First-principles data

Mg2Pt2AlGa (#187), 1 + 1 superlattice by PET-OMat-S (machine-learned potential) -> cell volume per atom 17 Å³/atom
Mo2C (#164) by MACE-MPA-0 (machine-learned potential) -> cell volume per atom 12 Å³/atom
Ti3Ge (#223) by r2SCAN meta-GGA -> cell volume per atom 16 Å³/atom
Ir2In3 (P-3m1) by HSE06 hybrid DFT -> cell volume per atom 19 Å³/atom
Hf2RuRh (P4/mmm), 1 + 1 superlattice by DFT-LDA -> cell volume per atom 16 Å³/atom
TaMo4 (I4/m) by DFT (PBEsol) -> cell volume per atom 16 Å³/atom
CoPdB2 (#26), 1 + 1 superlattice by r2SCAN meta-GGA -> cell volume per atom 9 Å³/atom
Rh2AlIn (R-3m), 4 + 4 superlattice by r2SCAN meta-GGA -> cell volume per atom 15 Å³/atom
MgSiO3 post-perovskite by rigid-ion Morse (force field) -> cell volume per atom 9 Å³/atom [experiment: MgSiO3 (Pbca): volume = 10.41 Å³/atom (diffraction)]
TiNbCo4 (#216), 1 + 1 superlattice by DFT (PBEsol) -> cell volume per atom 12 Å³/atom
GaVO4 (#13) by PET-MAD-S 1.6 (machine-learned potential) -> cell volume per atom 10 Å³/atom
Ta5Ru (#65) by HSE06 hybrid DFT -> cell volume per atom 17 Å³/atom
Ag2CuNiIn4 (P-6m2), 1 + 1 superlattice by HSE06 hybrid DFT -> cell volume per atom 19 Å³/atom
ZnGa2Se2S2 (#111), 2 + 2 superlattice by r2SCAN meta-GGA -> cell volume per atom 22 Å³/atom
Lu3InC (#221) by MACE-MPA-0 (machine-learned potential) -> cell volume per atom 22 Å³/atom
MoWBC2 (#44), 3 + 3 superlattice by r2SCAN meta-GGA -> cell volume per atom 9 Å³/atom
Hf3Zr3N2 (#148), 2 + 2 superlattice by r2SCAN meta-GGA -> cell volume per atom 18 Å³/atom
rocksaline MgMoN2 by DFT (PBEsol) -> cell volume per atom 10 Å³/atom [experiment: volume = 9.68 Å³/atom (298 K, diffraction)]
In2Al2PNSb2 (#25), 1 + 1 superlattice by r2SCAN meta-GGA -> cell volume per atom 24 Å³/atom
SrPtSnSiGe (#99), 1 + 1 superlattice by PET-OMAD-S (machine-learned potential) -> cell volume per atom 21 Å³/atom
SnCdTe2 (#186) by optPBE-vdW -> cell volume per atom 39 Å³/atom
WSe2 (#166) by GFN1-xTB (tight binding) -> cell volume per atom 18 Å³/atom [experiment: WSe2 (P63/mmc): volume = 20.15 Å³/atom (diffraction)]
HfTiZr2Ta4Ge4 (#99), 1 + 1 superlattice by PET-MAD-S 1.6 (machine-learned potential) -> cell volume per atom 18 Å³/atom
Zn2SiGeP2Sb2 (P1), 1 + 1 superlattice by MACE-MPA-0 (machine-learned potential) -> cell volume per atom 24 Å³/atom
WC-type MoN (#187) by DFT (PBEsol) -> cell volume per atom 10 Å³/atom [experiment: MoN (P63mc): volume = 10.01 Å³/atom (diffraction)]
Mo2AsP (Pmm2), 3 + 3 superlattice by DFT (PBEsol) -> cell volume per atom 15 Å³/atom
PdPtTe2 (#187), 4 + 4 superlattice by DFT (PBEsol) -> cell volume per atom 21 Å³/atom
FrKAu2Te2 (#164) by HSE06 hybrid DFT -> cell volume per atom 35 Å³/atom
LaCePt8 (P4/nmm), 2 + 2 superlattice by DFT (PBEsol) -> cell volume per atom 18 Å³/atom
AlGa (#38), 3 + 3 superlattice by DFT (PBEsol) -> cell volume per atom 18 Å³/atom
ScGaInAlN4 (#1), 2 + 2 superlattice by DFT (PBEsol) -> cell volume per atom 13 Å³/atom
tetragonal Mo2B by DFT (PBEsol) -> cell volume per atom 12 Å³/atom [experiment: volume = 12.15 Å³/atom (diffraction)]